Calculated properties

Ra2HfO4 (I4/mmm) / r2SCAN / static dielectric constant ε0 27.7
Cu5Zn2O8 (Immm) / r2SCAN / mean atomic volume 12.4 A^3/atom
RbKFe2O4 (C2221) / r2SCAN / mean atomic volume 16.6 A^3/atom
LiMn(CO3)2 (P2/c), element: Li / r2SCAN+U / energy above hull after full Li removal 155 meV atom⁻¹
Pb(OH)2 (Pna21) / r2SCAN+rVV10 / mean atomic volume 12.2 A^3/atom
ThAl3 (P6_3/mmc) / r2SCAN / bulk modulus B0 90 GPa
spinel CoFe2O4 (Fd-3m), double counting: fixed, kelvin: 600 / PBEsol+DMFT at 600 K with a fixed double counting, paramagnetic / largest persistent on-site moment along one axis in the paramagnetic DMFT solution 4.1 μB / largest single-axis instantaneous local moment from dynamical mean-field theory 4.20 μB
Ag3VS4 (P-43m) / G0W0 with the Bethe-Salpeter equation (from r2SCAN) (remark: estimated for the indirect exciton, with the direct one at 1.49 eV) / theoretical optical gap E_opt from G_0W_0 plus the Bethe-Salpeter equation 1.30 eV
TiFe2Zn (I4/mmm) / r2SCAN / magnetization M 0.94 μB/atom
K2NaInP2 (Ibam) / HSEsol / mean atomic volume 26.7 A^3/atom [experimental value: volume = 27.34 Å³/atom (diffraction)]
TiMn5Ga3Sn (R3m) / r2SCAN+rVV10 / E_form -0.20 eV per atom
ScNiRhGa4 (P4/mmm) / r2SCAN / volumetric mass density 7.61 g/cc / E_coh 4.28 eV per atom / density of states at the Fermi energy 0.246 per eV per atom